HSE06@PBE predicts that In4P3As (Amm2) (+2% uniaxial strain along [001], other dimensions held) has a theoretical smallest direct gap of 0.897 eV. PBE predicts that CaSc2SnO6 (R-3) has a theoretical smallest direct gap of 3.988 eV. PW91 gives YGa2 (P6/mmm) a volume of 21.2 Å³ per atom. In experiments on it, the volume is 21.10 Å³/atom (diffraction). LDA gives a 2D sheet of Zr2Se3S an ionization potential of 5.78 eV. rigid-ion Morse (force field) predicts that Ba2ZrTiO6 (P4/mmm) (+2% biaxial strain in the (110) plane) has an energy relative to the unstrained cell of 9.491 meV/atom and a mean in-plane stress, positive in tension of 5.298 GPa. GFN1-xTB (tight binding) gives Mo2SSe3 (P-3m1) (+0.8% biaxial strain in the (0001) plane) (remark: doubtful: it relaxed to a cell whose proportions differ from the given one's by over 8%) a volume of 20.0 Å³ per atom. PBE0@PBE gives MgZn5S6 (P3m1) (on the lattice of CdZn5S6) a theoretical band gap of 4.14 eV. LDA gives WSTe (R3m) a volume of 20.1 Å³ per atom. PET-OMat-S+D3(BJ) (machine-learned potential) predicts that Ga5AlSb6 (Cm) has an elastic Debye temperature of 256.4 K. MACE-MPA-0 (machine-learned potential) predicts that ScVGa2 (Pmmm) has a lowest optical phonon at the zone centre (negative if imaginary) of 92.86 cm⁻¹. PW91 gives hcp Ni (P63/mmc) (-2.4% biaxial strain in the (11-20) plane) a volume of 10.7 Å³ per atom. Experimentally, unstrained Ni (Fm-3m) has a volume of 10.94 Å³/atom (293 K, diffraction). PBEsol gives tetragonal Ru2Si3 (P-4c2) a theoretical smallest direct gap of 0.368 eV. Experimentally, it has a band gap of 0.44 eV (high-temperature, thermal gap). PBEsol gives Pt2Pd2GeSi3 (Pm) (-2.4% biaxial strain in the (001) plane) a volume of 14.7 Å³ per atom. PBEsol gives NbMnC (Pnc2) (+3.6% uniaxial strain along [001]) a volume of 11.8 Å³ per atom. PBE gives Mn5Ni3Al5 (R3m) a volume of 13.0 Å³ per atom. rev-vdW-DF2 predicts that GeGa4Te7 (P-3m1) has a density of 6.415 g/cm³, a mean distance to the nearest neighbour of 2.821 Å, a lattice constant a of 4.108 Å, a lattice constant c of 22.04 Å and a mean distance from the Ga site to its 6 nearest neighbours of 2.892 Å.